DFT results

Compound; Space group; System; Theory; Remark; Result; experimental value
Ta₂VC₃; P-6; -; LDA; -; average DOS within approximately ±0.2 eV of the Fermi level 0.494 states/eV per atom; -
Au; Fm-3m; -; PBE; -; volume per atom 17.9 Å3/atom; volume 16.88 Å³/atom (293 K, diffraction)
ordered Hf₀.₂₅Ti₀.₇₅O₂; Cm; -1.5% biaxial strain parallel to (001); PBE; -; volume per atom 12.7 Å3/atom; -
ordered Hf₀.₅Ti₀.₅O₂; I-4m2; uniaxially strained by +3% along [001]; PBEsol; -; calculated min. direct gap 2.557 eV; -
Mg₂ZnO₃; C2/m; -2% biaxial strain parallel to (001); PBEsol; -; volume per atom 9.2 Å3/atom; -
ordered Mg₀.₇₅Zn₀.₂₅O; R-3m; uniaxially strained by +0.5% along [11-20]; r²SCANh; -; calculated min. direct gap 4.756 eV; -
LuScMn₂O₆; P-3m1; -; PW91; -; "average DOS within approximately ±0.2 eV of the Fermi level 0.130 states/eV per atom; spin polarization near E_F -21.50 %; maximum local spin moment 3.231 Bohr magnetons"; -
HfZr2GeO8; P-4m2; -; vdW-DF-C09; doubtful: it includes the strain energy of another functional's geometry; formation energy from the elements -3.14 eV/atom; -
GaB₃P₄; Cm; -; PET-MAD-S 1.6 (machine-learned potential); -; B_0 139 GPa; -
Ga₂AlPAs₂; Cm; -; vdW-DF-cx; -; effective mass of electrons 0.08 m0; -
BiGaO₃; P6₃/mmc; at 3 GPa; PBEsol; -; volume per atom 13.2 Å3/atom; -
Gd₂O₂Te; I4/mmm; -; r2SCAN; -; effective mass of electrons 2.89 m0; -
PtPdNi2; R3m; -; PBEsol; -; magnetization M 0.49 μB/atom; -
rock-salt PbSe; Fm-3m; +1.6% biaxial strain in the (001) plane; GFN1-xTB (tight binding); -; "strain energy E_s 11.51 meV/atom; ⟨σ_∥⟩ (tension positive) 4.252 GPa"; -
4H-SiC; -; +0.5% biaxial strain parallel to (0001); non-SCC DFTB (tight binding); without LO-TO splitting; highest-frequency Γ mode without LO–TO splitting 791 cm-1; unstrained SiC (3-layer polytype, F-43m): highest zone-centre phonon 795 cm⁻¹ (Raman)
HfTiNbN₃; Imm2; -; PBEsol; -; "lattice parameter a 3.081 angstrom; unit-cell parameter b 4.360 angstrom; lattice constant c 9.330 angstrom; mass per unit volume 9.575 g/cm³; avg. NN distance r_NN 2.156 angstrom"; -
Mg₂SnSe₆S; -; free-standing 2D crystal; vdW-DF; -; effective mass of electrons 0.56 m0; -
KYS₂; R-3m; +3% biaxial strain parallel to (0001); HSE06@PBE; -; calculated bandgap 3.63 eV; KYS2 (R-3m): band gap 4.01 eV (doped, band edge in photoluminescence excitation)
GeC₃O₈; C2; -; PBEsol; -; "mass per unit volume 3.688 g/cm³; avg. NN distance r_NN 1.408 angstrom; lattice parameter a 5.909 angstrom; unit-cell parameter b 5.899 angstrom; lattice constant c 6.114 angstrom; β angle of the conventional unit cell 90.24 degrees"; -
CaCdPt₅Zn₅; P3m1; using the CaCdNi₅Zn₅ cell parameters; PBEsol; -; "avg. NN distance r_NN 2.492 angstrom; mean first-shell distance ⟨R⟩ for the Pt site 2.501 angstrom"; -
LuAlO₃; R3c; +1.6% biaxial strain parallel to (0001); PBEsol; doubtful; longest center-to-vertex distance in the Lu coordination polyhedron 2.427 angstrom; -
MgNiGa₄; I4/mcm; -; PBE; -; "lattice parameter a 6.266 angstrom; lattice constant c 10.38 angstrom"; -
LuYO3; P63/mmc; -; r2SCAN; doubtful; direction-averaged hole mass m_h (harmonic mean) 1.148 m0; -
Fe₂Co₃Ni₃; Fmmm; uniaxially strained by -1.5% along [010]; PBEsol; -; magnetization M 1.48 μB/atom; -